crystal; space group; method; r2SCAN E_g w/o SOC [eV]; observed
Sr3InN3; P63/m; r2SCAN; 0.65; -
C18H10F4; P-1; r2SCAN; 2.71; -
Na4MgU3N8; R-3m; r2SCAN; 1.47; -
RbAgCdTe2; I-4m2; r2SCAN; 1.39; -
C7H3NO4Zn; Pna21; r2SCAN; 3.36; -
AsP3; Cm; r2SCAN; 0.17; -
C6H16N2S4W; P-1; r2SCAN; 2.55; -
Rb3KNa2Br6; C2/m; r2SCAN; 4.87; -
C8H14N2O9Sr; C2/c; r2SCAN; 4.92; -
Rb2PbHfTe4; P2/m; r2SCAN; 0.60; -
C12H16N6O20Zn; P-1; r2SCAN; 2.01; -
AgIn4GaSe8; P-42m; r2SCAN; 0.77; -
BaHfN2; I-42d; r2SCAN; 2.66; BaHfN2 (P4/nmm): band gap 2.17 eV (polycrystal, optical absorption edge)
K2TiSb2S6; C2/m; r2SCAN; 0.71; -
aluminium sulphide; Fddd; r2SCAN; 2.02; Al2S3 (P61): band gap 4.1 eV
YSbO4; I41/a; r2SCAN; 3.31; -